Calculated properties

1. CClF3 (No. 36), under an applied pressure of 1.5 GPa: HSE06+D3 lattice constant c 4.566 Å, density 2.374 g/cm³, mean distance to the nearest neighbour 1.412 Å
2. kesterite SnZnCu2S4: r²SCAN volume 19.8 Å³ per atom [experiment: volume = 20.02 Å³/atom (293 K, diffraction)]